We ran r²SCAN on AlInMgTe$_{4}$ (#82) (-2% uniaxial strain along [100]) and found that its energy relative to the unstrained structure is 1.063 meV atom⁻¹ and its uniaxial stress (tension positive) is -0.484 GPa.
We ran GGA-PBEsol on Sr$_{5}$BaO$_{6}$ (#189) and found that its compression modulus is 86 GPa.
We ran r²SCAN on Be$_{4}$SO$_{3}$ (#38) (+2% biaxial strain in the (001) plane, other dimensions held) and found that its static relative permittivity is 9.8.
When Pt$_{2}$TiS$_{2}$Se$_{4}$ (#156) (-0.5% biaxial strain in the (0001) plane) is calculated with GFN1-xTB (tight binding) (remark: doubtful: it relaxed to a cell whose proportions differ from the given one's by over 8%), the wavenumber of the lowest-lying optical phonon at the Brillouin zone centre (negative if imaginary) is -45.77 cm⁻¹.
When In$_{3}$Mg (#221) is calculated with r²SCAN, the elastic stiffness c44 is 9.48 GPa, the Poisson's ratio from the Hill-averaged bulk and shear moduli is 0.403, the v$_{L}$ (polycrystal) is 3.031 km s⁻¹, the polycrystalline shear wave velocity is 1.221 km s⁻¹ and the θ$_{D}$ from elastic constants is 142.3 K.
When Ga$_{5}$InP$_{3}$Sb$_{3}$ (#156) (-1% biaxial strain in the (11-20) plane) is calculated with r²SCAN (remark: without LO-TO splitting), the highest-frequency Γ mode without LO–TO splitting is 364 cm⁻¹.
When Mg2Hg2Se3Te (R3m) is calculated with vdW-DF3-opt2, the wavenumber of the lowest-lying optical phonon at the Brillouin zone centre (negative if imaginary) is 16.91 cm⁻¹.
When ThSi2-type YSi$_{2}$ is calculated with PET-OMat-S (machine-learned potential) (remark: without LO-TO splitting), the highest-frequency Γ mode without LO–TO splitting is 392 cm⁻¹.
When Pt2SSe (P-4m2) (-2% uniaxial strain along [110]) is calculated with r²SCAN, the energy relative to the unstrained structure is 0.861 meV atom⁻¹ and the uniaxial stress (tension positive) is -0.665 GPa.
When BaPt2As (I-42d) (-2% uniaxial strain along [110]) is calculated with DFT-LDA, the energy relative to the unstrained structure is 1.325 meV atom⁻¹ and the uniaxial stress (tension positive) is -0.808 GPa.
We ran SevenNet-l3i5 (machine-learned potential) on InRh$_{2}$Fe (#123) (at 9 GPa) (remark: doubtful: it relaxed to a cell whose proportions differ from the given one's by over 8%) and found that its cell volume per atom is 14.6 Å^3/atom.
When AlCuCo (#129) is calculated with SevenNet-0 (machine-learned potential), the polycrystalline shear modulus in the Voigt-Reuss-Hill approximation is 39.46 GPa, the E$_{VRH}$ is 107.8 GPa, the elastic stiffness c11 is 157.6 GPa, the elastic stiffness c12 is 135.5 GPa, the elastic stiffness c13 is 114.0 GPa and the elastic stiffness c33 is 162.6 GPa.
When Ag2CdGeTe2Se2 (C2) (+1.5% biaxial strain in the (100) plane, other dimensions held) is calculated with GGA-PBEsol, the energy relative to the unstrained structure is 3.968 meV atom⁻¹ and the avg. in-plane stress (+ = tension) is 1.454 GPa.
When ZrVCN (#166) is calculated with SevenNet-l3i5 (machine-learned potential), the cell volume per atom is 10.7 Å^3/atom.
We ran HISS on In3Ga2Sb3Te3 (Pmm2) and found that its CBM effective mass is 0.09 m0.
When Co$_{2}$Sr$_{3}$O$_{6}$ (#139) is calculated with r²SCAN, the cell volume per atom is 13.2 Å^3/atom.
We ran LAK on CaY2Ru (P4/mmm) and found that its calculated band-gap energy is 0.00 eV.
We ran GGA-PBEsol on SiO$_{2}$ (#5) (-0.75% uniaxial strain along [100]) and found that its static relative permittivity is 3.5. As measured, unstrained SiO2 (amorphous, vitreous silica) has a static permittivity of 4.
We ran PET-MAD-S 1.6 (machine-learned potential) on ScTi2N3 (Immm) and found that its cell volume per atom is 10.1 Å^3/atom.
We ran rVV10 on Sn$_{2}$CdI$_{6}$ (#12) (+0.5% uniaxial strain along [100]) and found that its cell volume per atom is 40.0 Å^3/atom.
We ran SevenNet-0 (machine-learned potential) on Bi$_{2}$Mn$_{2}$Ca (#164) (remark: not the ground state) and found that its ΔH$_{f}$ is -0.01 eV/atom.
When MoKCs$_{2}$Br$_{6}$ (#225) is calculated with PBEsol+DMFT, the largest long-lived d-shell local moment in the paramagnetic state is 2.858 μ_B and the largest instantaneous d-shell magnetic moment is 3.056 μ_B.
We ran HSE on Hg$_{4}$CdMg$_{2}$S$_{7}$ (#160) (+1.5% biaxial strain in the (0001) plane) and found that its calculated direct band gap is 1.067 eV, its energy relative to the unstrained structure is 3.612 meV atom⁻¹ and its avg. in-plane stress (+ = tension) is 1.540 GPa.
We ran GGA-PBEsol on MoRuV$_{6}$ (#38) and found that its density of states N(E) averaged over approximately E$_{F}$ ± 0.2 eV is 1.010 states/eV per atom, its polycrystalline shear modulus in the Voigt-Reuss-Hill approximation is 64.55 GPa, its E$_{VRH}$ is 177.1 GPa, its Poisson's ratio from the Hill-averaged bulk and shear moduli is 0.372, its v$_{L}$ (polycrystal) is 6.323 km s⁻¹ and its polycrystalline shear wave velocity is 2.855 km s⁻¹.
We ran r²SCAN on Ni$_{5}$Ir (#65) (-1.5% biaxial strain in the (010) plane) and found that its wavenumber of the lowest-lying optical phonon at the Brillouin zone centre (negative if imaginary) is 144.6 cm⁻¹.
We ran GGA-PBEsol on BaSrCaFeO6 (F-43m) and found that its wavenumber of the lowest-lying optical phonon at the Brillouin zone centre (negative if imaginary) is -53.30 cm⁻¹.
We ran MACE-MPA-0 (machine-learned potential) on Ga$_{3}$AlBa$_{4}$O$_{10}$ (#42) (remark: without LO-TO splitting) and found that its highest-frequency Γ mode without LO–TO splitting is 719 cm⁻¹.
When antifluorite Li$_{2}$O (+4.5% shear strain between [001] and [110]) is calculated with r²SCAN, the wavenumber of the lowest-lying optical phonon at the Brillouin zone centre (negative if imaginary) is 421.0 cm⁻¹, the orientationally averaged electronic relative permittivity ε$_{r}$,∞ is 2.738 and the static refractive index n(0) averaged over directions is 1.655. In the lab, unstrained Li2O (Fm-3m) shows an electronic permittivity of 2.68 (infrared reflectivity). In the lab, unstrained Li2O (cubic, Fm-3m) shows a refractive index of 1.644 (at 589 nm, 298 K).
When RuSn$_{4}$P$_{4}$ (#1) is calculated with HSE, the largest normal-mode wavenumber at the simulation cell's Brillouin-zone center is 373.5 cm⁻¹.
When PdCu (R-3m) is calculated with HISS, the calculated band-gap energy is 0.00 eV. As measured, PdCu (Pm-3m) has a band gap of 0 eV (metallic, no gap).
When La$_{2}$Mg$_{2}$Sb$_{2}$N (#139) is calculated with r²SCAN, the cell volume per atom is 24.2 Å^3/atom.
When Nb2Ru (P-3m1) (at 2 GPa) is calculated with MS0, the cell volume per atom is 16.1 Å^3/atom.